Simulation summary

With r²SCAN+D3(BJ)-ATM, we obtain for Na3Tl2InO6 (C2/m) an effective mass of electrons of 0.27 m0. Calculations on CaAs2 (P21/m) with r2SCAN (remark: doubtful: differences from other cells or methods may come from unequal k-meshes, smearings or other settings; without LO-TO splitting) yield a highest phonon wavenumber at q = 0 (without LO–TO splitting) of 256 1/cm. With r²SCAN+D3(BJ), we obtain for F1 N1 O1 (P212121) (remark: doubtful: it relaxed to a cell whose proportions differ from the given one's by over 8%) a lowest Γ-point phonon frequency excluding acoustic modes (imaginary reported as negative) of 46.15 1/cm. Calculations on Al8 Cu3 Hg1 (Pm-3m) with HSE06 (remark: doubtful) yield a DOS within ~0.4 eV of EF of 0.246 states/eV per atom and a HgAl2–CuAl2 mixing energy (Fm-3m endmembers as reference) of 2.039 meV per atom. Calculations on C2 Lu1 Ta1 (R-3m) with HSE12 yield a DOS within ~0.2 eV of EF of 0.095 states/eV per atom. Calculations on Mo2 Ni1 Ru1 (Cmmm) with MACE-MPA-0 (machine-learned potential) yield an atomic volume of 14 Å³/atom. Calculations on Al3 In1 Se4 (Pm-3m) (+1.6% uniaxial strain along [110]) with r2SCAN yield a theoretical VBM–CBM gap of 0.0 eV. Calculations on ZnTe (R-3m) with HSE06+D3(BJ) yield a theoretical lowest direct bandgap of 1.704 eV. Measurements on ZnTe (F-43m) find a band gap of 2.26 eV (bulk). With r2SCAN, we obtain for Ge2 Si3 Sn1 (I-4m2) (remark: without LO-TO splitting) a highest phonon wavenumber at q = 0 (without LO–TO splitting) of 461 1/cm. Calculations on GaIn4As3Bi2 (R3m) (on the lattice of GaIn4As3Sb2) with r2SCAN yield a lowest Γ-point phonon frequency excluding acoustic modes (imaginary reported as negative) of 19.45 1/cm. With HSE12s, we obtain for BaSrFe2O6 (Fm-3m) a net magnetic moment μ of 0.8 μB/atom. With GFN1-xTB (tight binding), we obtain for Pd (Fm-3m) (+1.5% biaxial strain in the (111) plane) an atomic volume of 16 Å³/atom. Experimentally, unstrained Pd (Fm-3m) has a volume of 14.71 Å³/atom (diffraction). With SCAN+rVV10, we obtain for Ba1 Ge6 Pd2 Sr1 (Amm2) an atomic volume of 21 Å³/atom. Calculations on Be1 S3 Te2 Zn4 (R3m) (-2% biaxial strain in the (10-10) plane) with PET-OMat-S (machine-learned potential) yield a strain energy per atom of 5.978 meV per atom and a mean in-plane stress σ∥ (positive = tensile) of -2.083 GPa. With r²SCAN+SOC, we obtain for C1 N1 Ti2 V2 (Imm2) an atomic volume of 12 Å³/atom. With BLYP, we obtain for C1 N2 Nb6 (P-31m) a theoretical VBM–CBM gap of 0.0 eV. Calculations on Ag2 Pb1 S2 (P-3m1) with r2SCAN yield an atomic volume of 22 Å³/atom. With r²SCAN+D3(BJ), we obtain for wurtzite CdS (P63mc) an atomic volume of 25 Å³/atom. In experiments on CdS (P63mc), the volume is 25.12 Å³/atom (diffraction). Calculations on I2 Na1 Tl1 (R3m) with r2SCAN yield a density of 5.071 g/cm³, a mean nearest-neighbour distance of 3.371 Å, a unit-cell edge length a of 4.602 Å, a c of 25.77 Å and an avg. NN distance at the Na site (6 neighbors) of 3.331 Å. Calculations on Cd1 Mg1 Pd3 Si1 (R3m) (+0.8% uniaxial strain along [1-100]) with MACE-MPA-0 (machine-learned potential) yield a lowest Γ-point phonon frequency excluding acoustic modes (imaginary reported as negative) of -38.53 1/cm. With PET-OMAD-S (machine-learned potential), we obtain for Ag1 Pt2 Zn1 (Pmmm) an atomic volume of 15 Å³/atom. Calculations on Pt3 Ru3 W2 (P-6m2) with PBEsol yield an atomic volume of 14 Å³/atom. With LDA, we obtain for Au1 Rh1 (P4/mmm) a DOS within ~0.4 eV of EF of 1.422 states/eV per atom, a maximum spin magnetic moment on a single atom of 0.000 μ_B and a ΔH_mix from the Fm-3m end members Au and Rh of 271.1 meV per atom. With SCAN, we obtain for Ru2 W1 Zn1 (Fm-3m) (at 10 GPa) an atomic volume of 13 Å³/atom. Calculations on Br1 I1 K4 O1 (I4mm) with PBEsol yield an enthalpy of formation of -1.5 eV/atom. With HSE06, we obtain for WN2 (P-6m2) (+2.4% biaxial strain in the (10-10) plane, other dimensions held) a theoretical lowest direct bandgap of 1.730 eV. With r2SCAN, we obtain for VAg3 (Pm-3m) a lowest Γ-point phonon frequency excluding acoustic modes (imaginary reported as negative) of 107.6 1/cm. With HSE03, we obtain for As3 Ga1 In6 Sb4 (Cm) (at 4 GPa) a theoretical VBM–CBM gap of 0.3 eV. With PET-OMat-S (machine-learned potential), we obtain for SrCaPt2Zn (Imm2) (remark: without LO-TO splitting) a highest phonon wavenumber at q = 0 (without LO–TO splitting) of 190 1/cm. Calculations on Sc2TiZn (P4/mmm) with r2SCAN yield a DOS within ~0.2 eV of EF of 0.897 states/eV per atom and a ⟨vF⟩ of 2.306 10⁵ m/s. Calculations on C1 Cd1 Zr2 (P63/mmc) with optB86b-vdW yield an enthalpy of formation of -0.6 eV/atom. With PBEsol, we obtain for Al2 N3 Sc1 (Imm2) (remark: without LO-TO splitting) a highest phonon wavenumber at q = 0 (without LO–TO splitting) of 677 1/cm.